Within TM, CeMnCuGe2 in I-4m2, tetragonal is found to have a volume per atom of 17 Å3/atom.

Within DFT (PBEsol), Re3TiS4Te4 in R3m, rhombohedral is found to have a volume per atom of 21 Å3/atom.

Within r2SCAN meta-GGA, ZrPt4Au4 in I4/mmm, tetragonal is found to have a volume per atom of 17 Å3/atom.

Within PET-OMat-S (machine-learned potential), L10 CoNi (starting from the P4/mmm structure) is found to have a volume per atom of 11 Å3/atom.

Within HSE06 hybrid DFT, BaSrIn2Al2Te8 in P422, tetragonal is found to have a volume per atom of 37 Å3/atom.

Within r2SCAN meta-GGA, Ga4N2PAs in P3m1, trigonal (ordering with P3m1 symmetry, 40% of pairs unlike) is found to have a volume per atom of 16 Å3/atom.

Li2CdSTe in P3m1, trigonal (biaxial ε_∥ = +1.5%, (0001) plane) was studied in HSE06 hybrid DFT, where its volume per atom equals 23 Å3/atom.

Experimentally, unstrained MnFe2Si (Fm-3m) has a volume of 10.92 Å³/atom (diffraction). Within DFT-LDA, full-Heusler MnFe2Si (biaxial ε_∥ = +2%, (001) plane) is found to have a volume per atom of 10 Å3/atom.

Within MACE-MPA-0+D3(BJ) (machine-learned potential), Sr3TiSnO7 in I4mm is found to have a volume per atom of 14 Å3/atom.

AgIn3N2Se2 in P-4m2 was studied in MACE-MPA-0 (machine-learned potential), where its volume per atom equals 22 Å3/atom.

Within DFT (PBEsol), Ti2CrIr2CuGa2 in Fmm2 is found to have a volume per atom of 14 Å3/atom.

Ba3Nb2TiO9 in P-3m1, trigonal was studied in DFT (PBEsol), where its volume per atom equals 13 Å3/atom.

trirutile CuTa2O6 was studied in DFT (PBEsol), where its volume per atom equals 11 Å3/atom.

WPdTe3Se in P3m1, trigonal was studied in vdW-DF3-opt2, where its volume per atom equals 24 Å3/atom.

Within DFT (PBEsol), Ta7Cr in C2/m is found to have a volume per atom of 17 Å3/atom.

Within PET-OMat-S (machine-learned potential), Hf3ZrPd4Ge4 in Pm, monoclinic (biaxial ε_∥ = -1%, (001) plane) is found to have a volume per atom of 17 Å3/atom.